Simulation summary

## tetragonal CoPt7Si2 [I4/mmm, No. 139]
MS0 results
computed band gap: 0.00 eV

## cubic ZrPtPb [F-43m, No. 216]
PET-OMAD-S (machine-learned potential) results
lowest optical phonon at the zone centre (negative if imaginary): 142.8 cm⁻¹

## rhombohedral ordered PbGe0.2Sn0.8 [R3m, No. 160]
PBEsol results
volume: 36.8 Å³ per atom

## bixbyite In2O3, +1.5% biaxial strain in the (111) plane
PBEsol results
volume: 13.3 Å³ per atom
observed: unstrained In2O3 (Ia-3): volume 12.94 Å³/atom (diffraction)

## orthorhombic Pb2SnHf3O9 [Cmmm, No. 65], on the lattice of Pb2SnTi3O9
evGW@r2SCAN results
computed smallest direct gap: 2.736 eV
median energy of the optical transitions: 7.254 eV

## tetragonal Y4Ag3Cd [P4/mmm, No. 123]
PET-MAD-S 1.6 (machine-learned potential) results
lowest optical phonon at the zone centre (negative if imaginary): 48.27 cm⁻¹

## rhombohedral YbOCl [R-3m, No. 166], -3% uniaxial strain along [11-20]
rev-vdW-DF2 results
electron effective mass: 1.22 electron masses

## triclinic C4H5N3Se [P-1, No. 2]
rVV10 results
electron effective mass: 1.94 electron masses

## tetragonal ZrNb2Mn [P4/mmm, No. 123], +4.5% uniaxial strain along [110], other dimensions held
PBEsol results
computed band gap: 0.00 eV

## cubic PuZn2 [Fd-3m, No. 227]
HSE12 results
computed band gap: 0.00 eV

## trigonal W2CrTe4Se2 [P3m1, No. 156], spins alternating (10-10) planes
HSE06 results
largest spin moment on one atom: 2.961 μB

## monoclinic Fe5Si [C2/m, No. 12], no spin
r²SCAN results
density of states within about 0.2 eV of the Fermi level: 1.500 states/eV per atom
energy relative to the ferromagnetic start: 716.5 meV per Fe atom

## tetragonal AgCu3Sn3 [I4mm, No. 107]
MACE-MPA-0 (machine-learned potential) results
elastic constant C44: 0.32 GPa
Poisson's ratio (Hill average): 0.454

## NbSnPtS6 [R3]
BEEF-vdW results
volume: 23.8 Å³ per atom

## monoclinic ScW5 [C2/m, No. 12]
r²SCAN results
bulk modulus: 239 GPa

## monoclinic C6H4Br2O2Se [Pc, No. 7]
CHGNet 0.3.0+D3(BJ) (machine-learned potential) results
volume: 13.5 Å³ per atom
observed: volume 13.96 Å³/atom (120 K, diffraction)

## tetragonal TlAlPAs [I41md, No. 109]
r²SCAN results
volume: 20.8 Å³ per atom

## rhombohedral CdTe [R-3m, No. 166]
HSE06+D3 results
elastic constant C33: 22.02 GPa
elastic constant C44: 7.84 GPa
Poisson's ratio (Hill average): 0.261
observed: CdTe (zincblende, F-43m): Poisson's ratio 0.41

## tetragonal Mn2PtPdNi2 [P4/mmm, No. 123], at 4 GPa
PBEsol results
change in volume: -2.103 %

## orthorhombic MnRu3 [Pmmn, No. 59], on the lattice of MnFe3
mTASK results
density of states within about 0.2 eV of the Fermi level: 0.632 states/eV per atom

## ZnHfO3 [Pnma]
r²SCAN results
electron effective mass: 0.37 electron masses

## orthorhombic HgBe4S3Se2 [Imm2, No. 44]
MS-PBEl results
remark: doubtful: it includes the strain energy of another functional's geometry
formation energy: -0.75 eV per atom

## tetragonal HgSnSTe [P4/mmm, No. 123], at 2 GPa
WC results
density of states within about 0.2 eV of the Fermi level: 0.256 states/eV per atom
mean Fermi velocity: 7.889 10⁵ m/s

## rhombohedral Ti2Cr2C3N [R-3m, No. 166]
MACE-MPA-0 (machine-learned potential) results
remark: without LO-TO splitting
highest zone-center phonon: 649 cm⁻¹